optB86b-vdW gives Ga4S7Sn (space group Pc, no. 7) (under biaxial strain of +2% in the (001) plane) a computed minimum direct band gap of 2.196 eV. Measurements on unstrained Ga4S7Sn (Pc) find a band gap of 3.1 eV.
HSE06 hybrid DFT gives CsF6KSn (space group P312, no. 149) a computed minimum direct band gap of 7.781 eV.
HSE06 hybrid DFT predicts that tetragonal silver gallium sulfide (+1% strain applied along the [100] axis) has a computed minimum direct band gap of 2.273 eV, an elastic strain energy of 0.255 meV per atom and a uniaxial stress (+ tensile, − compressive) of 0.432 GPa. When unstrained AgGaS2 (I-42d) is measured, the band gap is 2.75 eV (298 K).
DFT (PBEsol) gives BeCdHgSe3 (space group P3m1, no. 156) a computed minimum direct band gap of 0.267 eV.
r2SCAN meta-GGA predicts that Cd4Hg2S3Se3 (space group P3m1, no. 156) has a computed minimum direct band gap of 0.413 eV.
HSE06 hybrid DFT predicts that Hg4Se2Te3Zn (space group I-4m2, no. 119) has a computed minimum direct band gap of 0.234 eV.
r2SCAN meta-GGA gives CdMg2O6Sn3 (space group Cm, no. 8) a computed minimum direct band gap of 2.067 eV.
evGW0@r2SCAN predicts that Cl6InKZn (space group P312, no. 149) has a computed minimum direct band gap of 6.904 eV.
revPBE0 gives C28H24N2O4S4 (space group P-1, no. 2) a computed minimum direct band gap of 2.635 eV.
HSE06 hybrid DFT gives Ag2BaGeSSe3 (space group P1, no. 1) a computed minimum direct band gap of 1.432 eV and a hole eff. mass (directional harmonic avg.) of 0.401 m0.
HSE06 hybrid DFT predicts that Cl4H2Sn2 (space group P21/c, no. 14) ((001) biaxial strain, ε∥ = +2%, ε⊥ = 0) has a computed minimum direct band gap of 4.405 eV.
TASK predicts that Ag4C4N4STe3 (space group Pm, no. 6) (under biaxial strain of +4.5% in the (001) plane) has a computed minimum direct band gap of 2.682 eV.
HSE06 hybrid DFT gives ThZrTiO6 (space group Cm) (+0.8% uniaxial strain along [100]) a computed minimum direct band gap of 5.127 eV, an elastic strain energy of 0.465 meV per atom and a uniaxial stress (+ tensile, − compressive) of 1.368 GPa.
HSE06 hybrid DFT predicts that AgLiCdSiS4 (space group I-4) has a computed minimum direct band gap of 3.154 eV and a hole eff. mass (directional harmonic avg.) of 1.086 m0.
DFT (PBEsol) predicts that Hg2Mg6S7Se (space group P3m1, no. 156) (using the Hg2Cd6S7Se cell parameters) has a computed minimum direct band gap of 0.958 eV.
HSE06 hybrid DFT predicts that Cu4Ge2SSe4Te (space group Cm, no. 8) ((010) biaxial strain, ε∥ = -3%, ε⊥ = 0) has a computed minimum direct band gap of 1.086 eV, an elastic strain energy of 18.90 meV per atom and an avg. in-plane stress (+ = tension) of -4.858 GPa.